Calculated properties

According to r²SCAN, the Se 3d core level of PdSeO3 in P21/m (reference: 2H-NbSe2, in space group 194) has an E_B measured from E_VBM of 57.50 eV, a XPS chemical shift of 4.40 eV, an initial-state contribution to the binding energy shift of 3.11 eV and a final-state contribution to the core-level shift of 1.29 eV.
According to r²SCAN, Na10SrSn12 in I-43m, No. 217 has a root-mean-square displacement of Na along one axis at 298 K of 0.189 Å, a root-mean-square displacement of Sr along one axis at 298 K of 0.106 Å and a root-mean-square displacement of Sn along one axis at 298 K of 0.151 Å.
At the r²SCAN+U level, Zn2V3O8 in P1 (at 600 K) shows a lattice thermal conductivity of 4.0 W m-1 K-1, an isotopically pure κ_ph of 4.0 W m-1 K-1, a phonon thermal conductivity for a grain size of 100 nm of 2.9 W m-1 K-1, a thermal diffusivity due to phonons of 1.1 mm²/s, a constant-volume heat capacity of 3.51 MJ/(m³ K) and a heat-capacity-weighted anharmonic linewidth (% of frequency) of 6.6.
At the r²SCAN level, KP4N7 in Pnma, No. 62 (at a temperature of 300 K) shows a lattice thermal conductivity along the a axis within a single 100 nm grain of 6.4 W m-1 K-1, a phonon thermal conductivity in the b direction inside one 100 nm grain of 5.7 W m-1 K-1 and a phonon thermal conductivity in the c direction inside one 100 nm grain of 8.1 W m-1 K-1.
According to r²SCAN+rVV10, Sn3GeS4 in Pm (at 300 K) has a lattice thermal conductivity of 2.2 W m-1 K-1, an isotopically pure κ_ph of 2.3 W m-1 K-1, a phonon thermal conductivity for a grain size of 100 nm of 1.7 W m-1 K-1, a thermal diffusivity due to phonons of 1.4 mm²/s, a constant-volume heat capacity of 1.65 MJ/(m³ K) and a heat-capacity-weighted anharmonic linewidth (% of frequency) of 2.1.
According to r²SCAN with spin–orbit coupling, p-type carriers in Mg3Se2S in Immm, No. 71 has a thermoelectric power (TEP) at 900 K with doping of 1e+18 per cubic centimetre of 729 uV/K, a thermoelectric power (TEP) at 900 K with doping of 1e+19 per cubic centimetre of 531 uV/K, a thermoelectric power (TEP) at 900 K with doping of 1e+20 per cubic centimetre of 335 uV/K and a thermoelectric power (TEP) at 900 K with doping of 1e+21 per cubic centimetre of 159 uV/K.
According to r²SCAN, Bi12NbO20 in I23, No. 197 has a formation enthalpy of -1.43 eV per atom.
At the r²SCAN+U+rVV10 level, LiVCl4 in P-1, No. 2 shows a √⟨u_a²⟩ of Cl at 298 K of 0.115 Å, a root-mean-square displacement of chlorine atoms along b at 298 K of 0.124 Å and a Cl c-axis RMS displacement at 298 K of 0.133 Å.
According to r²SCAN, Sm3SbO7 in Cmcm, No. 63 has a √⟨u_a²⟩ of Sm at 298 K of 0.096 Å, a root-mean-square displacement of samarium atoms along b at 298 K of 0.067 Å, a Sm c-axis RMS displacement at 298 K of 0.064 Å, a √⟨u_a²⟩ of Sb at 298 K of 0.054 Å, a root-mean-square displacement of antimony atoms along b at 298 K of 0.051 Å and a Sb c-axis RMS displacement at 298 K of 0.049 Å.
According to r²SCAN+U, MgV(CO3)2 in R-3, No. 148 has a maximum phonon wavenumber of 1573 cm-1, a highest Γ-point LO phonon wavenumber of 1573 cm-1, a phonon band center of 592 cm-1, a T_D derived from the average phonon frequency of 1135 K, a largest frequency gap in the phonon band structure of 327 cm-1 and a ZPVE of 110.1 meV per atom.
According to r²SCAN, Cu3In3O8 in P21/c, No. 14 (at a temperature of 600 K) has a lattice thermal conductivity κ_L in the a direction of 4.5 W m-1 K-1, a lattice contribution to the b-axis thermal conductivity of 3.8 W m-1 K-1 and a lattice thermal conductivity along [001] of 3.6 W m-1 K-1.
At the r²SCAN with spin–orbit coupling level, p-type carriers in Pd5SnSi in P4/mmm, No. 123 (remark: The undoped crystal's own electrons and holes change the coefficient by 10 μV/K or more up to 10²⁰ per cm³ at 300 K, up to 10²¹ at 600 K and up to 10²¹ at 900 K, and the second set's often at heavier doping and lower temperature too. Those values hang on the overlap, and on giving electrons and holes the same relaxation time) shows a maximum PF/τ at room temperature of 1.6 ×10¹⁰ W/(m K² s), a maximum PF/τ at 600 K of 5.3 ×10¹⁰ W/(m K² s) and a maximum PF/τ at 900 K of 9.2 ×10¹⁰ W/(m K² s).
According to HSE06 with spin–orbit coupling, Bi8Te9 in R-3m has an undoped thermopower at room temperature with ∇T along a of 34 uV/K, an undoped thermopower at 600 K with ∇T along a of -11 uV/K and an undoped thermopower at 900 K with ∇T along a of -37 uV/K.
At the r²SCAN+rVV10 level, RbAuBr2Cl2 in C2/c, No. 15 (remark: without LO-TO splitting) shows an ω_max(Γ) of 348 cm-1.
In the lab, CuInSnS4 (alloy, Fd-3m) shows a highest zone-centre phonon of 353 cm⁻¹ (Raman). At the r²SCAN level, spinel CuInSnS4 in Imma, No. 74 (remark: without LO-TO splitting) shows an ω_max(Γ) of 353 cm-1.
According to r²SCAN+rVV10, Cd2SnSiAs4 in I-4, No. 82 (at a temperature of 300 K) has a median phonon MFP for thermal transport of 210 nm, a median heat-carrier speed of 2.1 km/s and a median lifetime of heat-carrying phonons of 78 ps.